Simulation summary

VCr2Si in P42/mmc | DFT-r2SCAN | L*: 83 | redness (a*): 1 | b* (CIELAB color): 0.00 | metric chroma C*ab: 1
calcium titanate-type magnesium aluminate | DFT-r2SCAN | shear modulus of elasticity: 134 GPa | modulus of elasticity: 334 GPa | Poisson's coefficient ν: 0.24 | ρ: 3.96 g cm⁻³ | inverse volume compressibility: 218 GPa | universal anisotropy index A^U: 0.77; vs lab value: bulk modulus = 204 GPa (powder, X-ray diffraction in a helium-loaded diamond anvil cell); MgAl2O4 (Fd-3m): shear modulus = 108 GPa; MgAl2O4 (cubic, Fd-3m): Poisson's ratio = 0.268 (polycrystal, 293 K, isotropic average from single-crystal data); MgAl2O4 (spinel, Fd-3m): Young's modulus = 238 GPa (ceramic, 5% porosity), density = 3.6 g/cm³ (296 K)
orthorhombic LaAu2Zn4 in Cmmm | DFT-r2SCAN | free-carrier plasma frequency: 5.87 eV | root-mean-square Fermi velocity: 7.97 ×10⁵ m/s | ρλ: 11.8 ×10⁻¹⁶ Ω m² | minimum plasma frequency: 3.97 eV | maximum plasma frequency: 6.67 eV | resistivity–mean free path product along the best axis: 8.81 ×10⁻¹⁶ Ω m²
monoclinic strontium metaborate in Cc | DFT-r2SCAN | mean Bader atomic volume of strontium: 17.2 Å3 | mean Bader atomic volume of boron: 1.4 Å3 | mean Bader atomic volume of oxygen: 14.4 Å3
orthorhombic CrCoIr2 in Amm2 | DFT-r2SCAN | electric field gradient (EFG) Vzz at cobalt nuclei: 1.52 ×10²¹ V/m² | quadrupole asymmetry parameter for cobalt: 0.33 | modulus of the cobalt nuclear quadrupole coupling e²Qq/h: 15.4 MHz | maximum cobalt nuclear quadrupole resonance (NQR) frequency: 3.27 MHz
orthorhombic La4AsSe3 in Cmmm | r2SCAN+rVV10 | DOS at the Fermi level: 0.49 per eV per atom
KCuF6 in R-3m | DFT-HSE06 | calculated lowest direct bandgap: 2.59 eV | calculated SOC-corrected band gap: 2.55 eV
orthorhombic Ti2Nb3Ge3 in Cmcm | DFT-r2SCAN | free-carrier plasma frequency: 2.64 eV | root-mean-square Fermi velocity: 2.31 ×10⁵ m/s | ρλ: 18.6 ×10⁻¹⁶ Ω m² | minimum plasma frequency: 1.74 eV | maximum plasma frequency: 3.67 eV | resistivity–mean free path product along the best axis: 10.5 ×10⁻¹⁶ Ω m²